First-principles data

Within MACE-MPA-0 (machine-learned potential), NiCu₃ (space group Pmmm, orthorhombic) (under biaxial strain of -1.2% in the (001) plane) is found to have a volume of 11.5 Å³/atom.
pre-perovskite PTO (space group I4/m, tetragonal) (under biaxial strain of +2.25% in the (001) plane) was studied in DFT (PBEsol), where its strain normal to the (001) plane equals -1.087 %.
WMoO6 (space group P4/n) (+1.5% biaxial strain in the (001) plane, other dimensions held) was studied in TPSS, where its theoretical band gap equals 0.20 eV.
SrGaAl2Si (space group P-3m1) was studied in r2SCAN meta-GGA, where its volume equals 23.2 Å³/atom.
Within DFT-LDA, a sheet of Ta2SiSe2 is found to have a theoretical band gap of 0.00 eV.
Within DFT-LDA, a sheet of InSe (+1% biaxial strain in its plane) is found to have a theoretical band gap of 1.61 eV.
Al2AsSb (space group R3m) was studied in DFT (PBE), where its hole mass (harmonic mean over directions) equals 0.188 m_e.
copper(II) iodide (space group P4/mmm, tetragonal) was studied in GFN1-xTB (tight binding), where its volume equals 37.1 Å³/atom.
Within revTPSS, ordered GeS₀.₅Se₀.₅ (space group P4/mmm, tetragonal) is found to have a theoretical band gap of 0.00 eV. In experiments on GeS0.5Se0.5 (alloy, Pnma), the band gap is 1.38 eV (polarised absorption and photoreflectance).
Within GFN1-xTB (tight binding), In4As3Sb (space group Pmm2) is found to have a volume of 29.6 Å³/atom.
Ca₂PdO₃ (space group Immm, orthorhombic) was studied in DFT-LDA, where its energy of formation equals -2.58 eV/atom.
ordered Hf₀.₅Zr₀.₅S₀.₇₅Se₁.₂₅ (space group P3m1, trigonal) (under biaxial strain of +3% in the (0001) plane) was studied in PBE+D3(BJ), where its strain normal to the (0001) plane equals -1.328 %.
Within r2SCAN meta-GGA, GaAlBN3 (space group P3m1) is found to have a hole mass (harmonic mean over directions) of 0.565 m_e.
tetragonal tungsten disilicide (space group I4/mmm, tetragonal) was studied in DFT-LDA, where its density of states within about 0.2 eV of the Fermi level equals 0.094 states/eV per atom.
Within r2SCAN meta-GGA, CuZnSe2 (space group R3m) (-1% biaxial strain in the (0001) plane) is found to have a density of states within about 0.2 eV of the Fermi level of 0.469 states/eV per atom, a mean Fermi velocity of 4.500 10⁵ m/s, an energy relative to the unstrained cell of 1.633 meV/atom and a mean in-plane stress, positive in tension of -1.216 GPa.
Ti₆BSi₂ (space group P6̄2m, hexagonal) was studied in PET-OMat-S (machine-learned potential), where its energy of formation equals -0.64 eV/atom.